Simulation summary

Formula	Symmetry	Case	Theory	Remark	Result	observed
Al1 Ga2 In1 O6	R3, rhombohedral	neutral Ga-on-In antisite (Ga$_{\mathrm{In}}$), supercell of 40 atoms	r2SCAN	-	average nearest-neighbor outward relaxation at the defect site -0.112 Å; maximum host-atom displacement Δr$_{max}$ 0.155 Å	-
wurtzite ZnS	P6$_3$mc, hexagonal	(11$\bar{2}$0) face, 5.8 Å slab	LDA	-	theoretical min. direct gap 2.545 eV	bulk ZnS (P63mc): band gap = 3.87 eV
C5 W6	C2/m, monoclinic	(110) face, 8.7 Å slab	r2SCAN	-	E$_{surf}$ 2.20 J/m2	-
Al3 As1 Bi1 Sb1	P3m1, trigonal	Ga replacing Al (Ga$_{\mathrm{Al}}$) (next to 1 As and 3 Sb), sublattice concentration 1/12	r2SCAN	-	ΔE$_{sub}$ 0.13 eV	-
Bi2 O2 Se1	I4/mmm, tetragonal	Sb replacing Se (Sb$_{\mathrm{Se}}$), sublattice concentration 1/5	r2SCAN	-	theoretical gap between the highest occupied and lowest unoccupied levels 0.000 eV	-
S3 Se1 Sn2	Ima2, orthorhombic	-	HSE06	-	theoretical widest gap in the density of states around E$_F$ 1.504 eV; theoretical gap between the highest occupied and lowest unoccupied levels 1.504 eV	-
Lu1 Ni2 Sb2 Sc1	R3m, rhombohedral	(11$\bar{2}$0) face, 8.6 Å slab	r2SCAN	-	electron affinity χ 3.62 eV	-
wurtzite GaN	-	(11$\bar{2}$0) face, 11.1 Å slab	PBEsol	-	electron affinity χ 4.13 eV	GaN (P63mc): electron affinity = 4.1 eV (n-type)
Al1 O3 Sc1	R32, rhombohedral	-	SevenNet-l3i5 (machine-learned potential)	-	E$_{form}$ -3.19 eV per atom	-
Mo1 S6 Se2 W3	Cm, monoclinic	two-dimensional crystal, 1 layer thick	HSE06	doubtful	electron affinity χ 3.86 eV	-
Ba2CuO3	Immm	(001) surface, 6.5 Å film	r2SCAN	doubtful	density of states N(E) averaged over approximately E$_F$ ± 0.2 eV 0.112 states/eV per atom	-
Sn3SiGe4	P3m1	Sb substituting for Si, 1 in 4	PBE	doubtful	net μ$_{spin}$ per cell 0.002 μB; maximum spin magnetic moment on a single atom 0.000 μB	-
S3 Sn2 Te1	R$\bar{3}$m, rhombohedral	neutral S vacancy (V$_{\mathrm{S}}$), supercell size: 24 atoms, reference: pure elements	PBEsol	-	energy of formation 1.22 eV	-
TiTaGe2	Amm2	(010) surface, 7.5 Å film	PBEsol	-	density of states N(E) averaged over approximately E$_F$ ± 0.2 eV 0.816 states/eV per atom	-
Hf$_2$InC MAX phase	-	O replacing C (O$_{\mathrm{C}}$), sublattice concentration 1/8	r2SCAN	-	density of states N(E) averaged over approximately E$_F$ ± 0.4 eV 0.266 states/eV per atom	-
Hf3 S1 Se5	-	two-dimensional crystal	HSE06	doubtful: it includes the strain energy of another functional's geometry	mixing energy relative to isostructural HfSe$_2$ and HfS$_2$ sheets -0.293 meV/atom	-
S7 Se1 Sn4	Cm, monoclinic	two-dimensional crystal, 1 layer thick	HSE06@PBE	-	theoretical min. direct gap 1.935 eV	-
B6 La1	Pm$\bar{3}$m, cubic	(111) face, 7.2 Å slab	PBE	doubtful	density of states N(E) averaged over approximately E$_F$ ± 0.2 eV 0.101 states/eV per atom	-
As4 B1 V1 Zn2	I$\bar{4}$, tetragonal	Ge replacing B (Ge$_{\mathrm{B}}$), sublattice concentration 1/4	PBE	doubtful: it includes the strain energy of another functional's geometry	ΔE$_{sub}$ -0.77 eV	-
As3 Nb4 P1	Cm, monoclinic	(010) face, 5.1 Å slab	PBEsol	-	density of states N(E) averaged over approximately E$_F$ ± 0.2 eV 0.830 states/eV per atom	-
B4 Hf1 Mg1	Pmmm, orthorhombic	neutral Mg-on-Hf antisite (Mg$_{\mathrm{Hf}}$), supercell of 24 atoms	PBE	-	density of states N(E) averaged over approximately E$_F$ ± 0.4 eV 0.178 states/eV per atom	-
Ge1 Se1 Sn1 Te1	Pm, monoclinic	-	r2SCAN+rVV10	-	volume per atom 28.0 Å3/atom	-
Pt2 Se6 Sn1	P$\bar{3}$m1, trigonal	-	r2SCAN+D3(BJ)	-	density of states N(E) averaged over approximately E$_F$ ± 0.4 eV 0.112 states/eV per atom	-
Bi1 Ge2 S5 Sb1	Cm, monoclinic	-	LDA	doubtful: the gap is so narrow that the bands may be crossed or inverted	theoretical E$_{gap}$ 0.10 eV	-
fcc Ni	-	(110) face, 4.9 Å slab	MACE-MPA-0 (machine-learned potential)	-	E$_{surf}$ 2.68 J/m2	Ni (Fm-3m): mean surface energy = 2.28 J/m²
Mg2 O4 Sn1 Zn1	I4mm, tetragonal	(110) face, 8.7 Å slab	PBEsol	-	IP 4.97 eV	-
B2 ScRu	-	(110) face, 11.3 Å slab	PBE	-	work function Φ 4.05 eV	-
Pd1 Pt1 Si2	Pmc2$_1$, orthorhombic	Sn replacing Si (Sn$_{\mathrm{Si}}$) (next to 2 Pd, 4 Pt and 2 Si), with 6.25% tin and +2.4% equibiaxial strain parallel to (010) in the ordered crystal's frame	rSCAN	-	density of states N(E) averaged over approximately E$_F$ ± 0.4 eV 0.256 states/eV per atom	-
Cd1 Mg1 S4 Zn2	R3m, rhombohedral	-	PBEsol	-	a-axis length 3.917 Å; lattice constant c 38.64 Å	-
KMgBi	P4/nmm	(100) surface, 7.3 Å film	r2SCAN	-	E$_{surf}$ 0.45 J/m2	-
B2 In1 N4 Y1	Cm, monoclinic	(010) face, 4.3 Å slab	PBE	-	IP 4.15 eV	-
ZrTa4C5	R-3m	Mo substituting for Zr, 1 in 4	r2SCAN	-	a-axis length 3.177 Å; lattice constant c 39.00 Å; average bond length at the dopant site (6 nearest neighbors) 2.276 Å; change in average atomic volume -1.050 %	-